crystal  space group  case  functional  remark  result  measured
O$_5$VW  Amm2, #38  -  MACE-MPA-0 (machine-learned potential)  without LO-TO splitting  ω$_{max}$(Γ) 805 cm^-1  -
Mo$_3$S$_7$SnTe  P3m1, #156  +1% axial strain along [1-100] at fixed cross-section  rVV10  -  DOS near E$_F$ (about ±0.4 eV) 0.120 states/eV per atom; E(ε) − E(0) 1.056 meV per atom; uniaxial normal stress (compression negative) 1.639 GPa  -
Mg2FeH6  Fm-3m  at 20 GPa  GGA-PBEsol  -  lattice parameter a 5.987 Å; density 3.420 g/cm³; average nearest-neighbor distance ⟨d$_{NN}$⟩ 1.658 Å; distance from hydrogen to the closest atom in its first coordination shell 1.527 Å; d$_{max}$ from H to its first coordination shell 1.527 Å; ΔV/V$_0$ -15.62 %  Mg2FeH6 (Fm-3m) at ambient pressure: a = 6.43 Å (diffraction), density = 2.76 g/cm³
CaIr$_2$Zr$_2$  Fmmm, #69  -  MS1  -  atomic volume 22 Å^3/atom  -